Computed values

According to optB88-vdW+U, rhombohedral HgZnSSe (space group R3m) (biaxial ε<sub>∥</sub> = -1.5%, (0001) plane) has a theoretical direct gap E<sub>g</sub>,dir of 0.274 eV.

At the PBEsol level, monoclinic TiTaAl<sub>2</sub> (space group P2/m) (remark: doubtful: it includes the strain energy of another functional's geometry) shows a formation energy per atom of -0.12 eV per atom.

According to PBE, FePtNi (space group I4mm) has a magnetic moment per atom of 1.30 μ_B/atom.

According to PBE, Sr2Cr2In (space group C2/c) has a formation energy per atom of 0.32 eV per atom.

According to optB88-vdW, Sn2ZrTiO6 (space group Pmm2) (+1% uniaxial strain along [001]) (remark: doubtful) has a m<sub>h</sub>* (harmonic average over directions) of 0.564 m_e.

At the PBE level, tetragonal Fe<sub>4</sub>Co<sub>3</sub>Pt (space group P4/mmm) shows a volume per atom of 12.2 A^3/atom.

At the PBEsol level, orthorhombic CaRuO<sub>3</sub> (space group Pnma) (-0.8% [100] uniaxial strain) shows a longest center-to-vertex distance in the Ca coordination polyhedron of 2.656 Å and an average strain perpendicular to the loading direction of 0.329 %.

At the PBEsol level, monoclinic CuCd<sub>3</sub>Zn<sub>4</sub>O<sub>8</sub> (space group Cm) shows a magnetic moment per atom of 0.06 μ_B/atom.

At the PBE+D3(BJ) level, monoclinic NbWN2Cl2 (space group Cm) ((100)-plane biaxial strain: -2.4%) shows a volume per atom of 14.3 A^3/atom.

According to PBE0, La2NiSnO6 (space group P21/c) (spins ferromagnetic) has a max. atomic spin moment m<sub>s</sub> of 1.729 μ_B.

According to r²SCAN, ScTaO4 (space group P-4m2) (remark: doubtful: it includes the strain energy of another functional's geometry) has a formation energy per atom of -3.36 eV per atom.

According to SevenNet-l3i5 (machine-learned potential), tetragonal LaNaTa<sub>2</sub>O<sub>7</sub> (space group I-4m2) has a formation energy per atom of -2.93 eV per atom.

At the PBEsol level, Ni2MnGa (space group Fm-3m) shows a lowest Γ-point phonon frequency excluding acoustic modes (imaginary reported as negative) of 171.4 cm⁻¹.

According to PET-OMat-S (machine-learned potential), tetragonal CdHgSnS<sub>4</sub> (space group I-4) has a second-order elastic constant C<sub>44</sub> of 18.48 GPa.

According to PBE, Li2TaNbS6 (space group P4/m) (at 6 GPa) has a volume per atom of 18.5 A^3/atom.

According to HSE06+D3(BJ)-ATM, BaSrHf2O6 (space group Imm2) has a theoretical direct gap E<sub>g</sub>,dir of 5.540 eV.

At the HSE06 level, rhombohedral Ga<sub>2</sub>BN<sub>3</sub> (space group R3) shows a theoretical energy gap of 3.95 eV.

According to HSE06+D3(BJ), monoclinic GeSn<sub>2</sub>N<sub>4</sub> (space group Pm) (under 6 GPa) has a theoretical direct gap E<sub>g</sub>,dir of 1.890 eV.

At the PBE0@PBE level, monoclinic GaAl<sub>3</sub>PAs<sub>3</sub> (space group Cm) shows a theoretical direct gap E<sub>g</sub>,dir of 2.824 eV.

According to PBEsol, orthorhombic FeS<sub>2</sub> has a formation energy per atom of -0.72 eV per atom. As measured, it has a formation enthalpy of -169.5 kJ/mol (marcasite, 298.15 K).

At the optB88-vdW level, a sheet of SnS2 shows a theoretical energy gap of 1.37 eV.

According to Stillinger-Weber (force field), a sheet of W2SeTe3 (+3% uniaxial strain in its plane, at right angles to a shortest lattice vector, other dimensions held) (remark: without LO-TO splitting) has a maximum zone-center phonon frequency (no LO-TO splitting) of 322 cm⁻¹.

According to PET-OMat-S (machine-learned potential), rock-salt CrN (space group Fm-3m) (remark: not the ground state) has a G<sub>VRH</sub> of 136.0 GPa, a Young's modulus (Voigt–Reuss–Hill average) of 332.8 GPa, a second-order elastic constant C<sub>11</sub> of 452.8 GPa, a second-order elastic constant C<sub>12</sub> of 74.32 GPa, a second-order elastic constant C<sub>44</sub> of 108.8 GPa and a ν (Hill average) of 0.223. When it is measured, the Young's modulus is 400 GPa (B1-NaCl). When CrN (Fm-3m) is measured, the C11 is 540 GPa (film, X-ray diffraction strain analysis of a polycrystalline coating) and the Poisson's ratio is 0.22 (film).

At the LDA level, rhombohedral ScY<sub>2</sub>AlO<sub>6</sub> (space group R3) shows a formation energy per atom of -3.90 eV per atom.